{"compound": "Cd-Mg-Bi compound CdMg2Bi2", "space_group": "P-3m1, #164", "method": "GGA-PBEsol", "mass per unit volume [g/cm3]": 6.824, "mean nearest-neighbour distance [Å]": 2.982, "lattice constant a [Å]": 4.680, "lattice constant c [Å]": 7.428, "average distance from the Cd site to its 6 nearest neighbors [Å]": 3.156}
{"compound": "Y3ScB8 (yttrium scandium boride)", "space_group": "P6/mmm, #191", "method": "GGA-PBEsol", "mass per unit volume [g/cm3]": 4.851, "mean nearest-neighbour distance [Å]": 2.113, "lattice constant a [Å]": 6.480, "lattice constant c [Å]": 3.747, "mean Y–neighbor distance (12 nearest neighbors) [Å]": 2.658, "mean Sc–neighbor distance (12 nearest neighbors) [Å]": 2.618}
{"compound": "antifluorite BBe2", "measured": "density 1.9 g/cm³ (X-ray density), a = 4.661 Å (fluorite type)", "method": "GGA-PBEsol", "mass per unit volume [g/cm3]": 2.029, "mean nearest-neighbour distance [Å]": 1.972, "lattice constant a [Å]": 4.554, "average distance from the B site to its 8 nearest neighbors [Å]": 1.972}
{"compound": "CHf2N2Nb", "space_group": "P3m1, #156", "method": "GGA-PBEsol", "mass per unit volume [g/cm3]": 11.94, "mean nearest-neighbour distance [Å]": 2.221, "lattice constant a [Å]": 3.185, "lattice constant c [Å]": 7.758, "average distance from the Nb site to its 6 nearest neighbors [Å]": 2.246}
{"compound": "ordered YSe0.25S0.75", "space_group": "Pm-3m, #221", "method": "GGA-PBEsol", "mass per unit volume [g/cm3]": 5.245, "mean nearest-neighbour distance [Å]": 2.759, "lattice constant a [Å]": 5.518, "mean S–neighbor distance (6 nearest neighbors) [Å]": 2.759, "mean Se–neighbor distance (6 nearest neighbors) [Å]": 2.759}
{"compound": "MoZr3N4 (molybdenum zirconium nitride)", "space_group": "P-6m2, #187", "method": "GGA-PBEsol", "mass per unit volume [g/cm3]": 7.869, "mean nearest-neighbour distance [Å]": 2.217, "lattice constant a [Å]": 3.078, "lattice constant c [Å]": 10.95, "average distance from the Mo site to its 6 nearest neighbors [Å]": 2.181}
{"compound": "Ti-Ru-Al compound Ti2RuAl5", "space_group": "P4/mmm, #123", "method": "r²SCAN", "mass per unit volume [g/cm3]": 4.518, "mean nearest-neighbour distance [Å]": 2.717, "lattice constant a [Å]": 3.842, "lattice constant c [Å]": 8.257, "average distance from the Ti site to its 12 nearest neighbors [Å]": 2.786}
{"compound": "ordered Al0.25Sc0.25In0.5N", "space_group": "R-3m, #166", "method": "GGA-PBEsol", "mass per unit volume [g/cm3]": 6.637, "mean nearest-neighbour distance [Å]": 2.203, "lattice constant a [Å]": 3.167, "lattice constant c [Å]": 30.91, "average distance from the Al site to its 6 nearest neighbors [Å]": 2.132}
{"compound": "Ca4Te3S", "space_group": "Pm-3m", "method": "GGA-PBEsol", "mass per unit volume [g/cm3]": 4.082, "mean nearest-neighbour distance [Å]": 3.081, "lattice constant a [Å]": 6.162, "mean S–neighbor distance (6 nearest neighbors) [Å]": 3.081, "mean Te–neighbor distance (6 nearest neighbors) [Å]": 3.081}
{"compound": "FPSrZn", "space_group": "P4/nmm, #129", "measured": "a = 4.032 Å", "method": "GGA-PBEsol", "mass per unit volume [g/cm3]": 4.758, "mean nearest-neighbour distance [Å]": 2.460, "lattice constant a [Å]": 3.986, "lattice constant c [Å]": 8.917, "average distance from the P site to its 4 nearest neighbors [Å]": 2.466}
{"compound": "Li2O (lithium oxide)", "space_group": "Fm-3m, #225", "system": "+2% biaxial strain in the (001) plane", "measured": "unstrained Li2O (Fm-3m): density 2.013 g/cm³ (given as specific gravity)", "method": "GGA-PBEsol", "mass per unit volume [g/cm3]": 1.991, "mean nearest-neighbour distance [Å]": 2.008, "shortest Li–X distance (X in the first shell) [Å]": 2.008, "longest Li bond length in the first coordination shell [Å]": 2.008, "out-of-plane strain normal to (001) [%]": -0.402}
{"compound": "CNNb2Zr2", "space_group": "P4mm, #99", "method": "GGA-PBEsol", "mass per unit volume [g/cm3]": 7.393, "mean nearest-neighbour distance [Å]": 2.202, "lattice constant a [Å]": 3.121, "lattice constant c [Å]": 9.093, "average distance from the Zr site to its first coordination shell [Å]": 2.264}
{"compound": "BN", "space_group": "P63/mmc", "measured": "BN (cubic, F-43m): density 3.48 g/cm³ (theoretical full density)", "method": "rev-vdW-DF2", "mass per unit volume [g/cm3]": 3.788, "mean nearest-neighbour distance [Å]": 1.759, "lattice constant a [Å]": 2.498, "lattice constant c [Å]": 4.025, "smallest separation between any boron atom and another atom [Å]": 1.759}
{"compound": "AlB2-type MgB2", "space_group": "P6/mmm", "measured": "density 2.57 g/cm³, a = 3.086, c = 3.524 Å (hexagonal)", "method": "GGA-PBEsol", "mass per unit volume [g/cm3]": 2.684, "mean nearest-neighbour distance [Å]": 2.009, "lattice constant a [Å]": 3.066, "lattice constant c [Å]": 3.489, "average distance from the Mg site to its 12 nearest neighbors [Å]": 2.485}
{"compound": "NbW3", "space_group": "Fm-3m", "method": "GGA-PBEsol", "mass per unit volume [g/cm3]": 16.70, "mean nearest-neighbour distance [Å]": 2.751, "lattice constant a [Å]": 6.352, "mean Nb–neighbor distance (8 nearest neighbors) [Å]": 2.751, "mean W–neighbor distance (8 nearest neighbors) [Å]": 2.751}
{"compound": "CuAlTe2", "space_group": "R-3m", "measured": "CuAlTe2 (chalcopyrite, I-42d): density 5.5 g/cm³", "method": "GGA-PBEsol", "mass per unit volume [g/cm3]": 5.118, "mean nearest-neighbour distance [Å]": 2.507, "lattice constant a [Å]": 4.076, "lattice constant c [Å]": 23.39, "average distance from the Te site to its 4 nearest neighbors [Å]": 2.690}